Q: What does PET-OMAD-S (machine-learned potential) give for BiY2As [P4/mmm]?
A: The atomic volume is 27.1 Å^3/atom.

Task: estimate the r2SCAN meta-GGA result for Pt [Fm-3m].
Answer: atomic volume 15.3 Å^3/atom
In experiments on it, the volume is 15.08 Å³/atom (diffraction).

Q: What does SCAN give for δ-titanium hydride [Fm-3m]?
A: The atomic volume is 7.1 Å^3/atom.
Measurements on it find a volume of 7.25 Å³/atom (diffraction).

Q: What does rev-vdW-DF2 give for AlTa3C [Pm-3m]?
A: The atomic volume is 15.6 Å^3/atom.

Q: What does optB88-vdW give for Ru2YSi2 [I4/mmm]?
A: The atomic volume is 16.7 Å^3/atom.

Q: What does DFT (PBE) give for NiAs-type SnIr (+1.6% equibiaxial strain in (0001))?
A: The atomic volume is 20.2 Å^3/atom.
When unstrained SnIr (P63/mmc) is measured, the volume is 19.05 Å³/atom (diffraction).

Task: estimate the DFT (PBEsol) result for face-centered cubic potassium (remark: doubtful).
Answer: atomic volume 71.0 Å^3/atom
In experiments on K (Im-3m), the volume is 72.23 Å³/atom (78 K, diffraction).

Q: What does DFT (PBEsol) give for GaYN2 [P-4m2] (-0.75% equibiaxial strain in (110))?
A: The atomic volume is 14.4 Å^3/atom.

Q: What does DFT (PBEsol) give for ScYAl2N4 [P4mm]?
A: The atomic volume is 10.9 Å^3/atom.

Q: What does rSCAN give for Be2TeS [P-4m2]?
A: The atomic volume is 18.3 Å^3/atom.

Task: estimate the PET-OMAD-S (machine-learned potential) result for rhombohedral antimony [R-3m].
Answer: atomic volume 29.8 Å^3/atom
Experiment gives Sb (R-3m) a volume of 29.96 Å³/atom (4 K, diffraction).

Task: estimate the DFT-LDA result for wurtzite zinc oxide (+3.6% equibiaxial strain in (0001)).
Answer: atomic volume 11.8 Å^3/atom
Experiment gives unstrained ZnO (P63mc) a volume of 11.90 Å³/atom (293 K, diffraction).